DFT results

According to DFT-PBEsol, CaF2 (space group P42/mnm) has a volume of 15.7 Å³/atom. As measured, CaF2 (Fm-3m) has a volume of 13.59 Å³/atom (diffraction).
According to DFT-r2SCAN, CuAsTe (space group Pnma) (remark: without LO-TO splitting) has a highest zone-center phonon of 243 cm-1.
According to DFT-PBEsol, 3R-AgAlO2 (biaxial ε_∥ = +2.4%, (10-10) plane) (remark: without LO-TO splitting) has a highest zone-center phonon of 648 cm-1. Experiment gives unstrained AgAlO2 (3-layer polytype, R-3m) a highest zone-centre phonon of 711 cm⁻¹ (powder, Raman).
According to PET-OMAD-S (machine-learned potential), AgCuIn2Se4 (space group I-4) (remark: without LO-TO splitting) has a highest zone-center phonon of 205 cm-1.